Simulation summary

Mg2ZnSb2 (P3m1)
functional: optB88-vdW
theoretical energy band gap: 0.00 eV

1T-TiSe2, at 0.5 GPa
functional: LDA+SOC
theoretical energy band gap: 0.00 eV
expt.: TiSe2 (P-3m1) at ambient pressure: band gap 0.07 eV

C17H22B10 (P-1), at 0.5 GPa
functional: HSE06+D3(BJ)
theoretical energy band gap: 2.58 eV

AlSCl (R3m), +1.6% uniaxial strain along [11-20]
functional: HSE06+D3
theoretical energy band gap: 4.72 eV

NaBaTiBiO6 (F-43m), on the lattice of NaSrTiBiO6
functional: optB88-vdW
theoretical energy band gap: 1.00 eV

ordered Ge0.1875Si0.8125 (R3m), on the lattice of Sn3Si13
functional: HSE06 hybrid DFT
theoretical energy band gap: 1.24 eV

InSbSe2 (R3m), on the lattice of InSbS2
functional: HSE06 hybrid DFT
theoretical energy band gap: 0.00 eV

InScZnO4 (R3m), +2% biaxial strain in the (0001) plane
functional: DFT (PBEsol)
theoretical energy band gap: 1.77 eV